First-principles data

| compound | symmetry | system | measured | theory | remark | result |
|---|---|---|---|---|---|---|
| CaBi<sub>2</sub>(001) surface | Cmcm, orthorhombic | 6.8 Å thick film | - | PBEsol+D3(BJ) | doubtful: it includes the strain energy of another functional's geometry | surface energy σ 1.09 J/m2 |
| 1T-SnSSe | - | nanosheet, 5 ML | SnSSe (alloy, P-3m1): band gap 1.59 eV (nanostructure, diffuse reflectance) | PBE0@PBE | - | calculated E<sub>g</sub> 1.56 eV |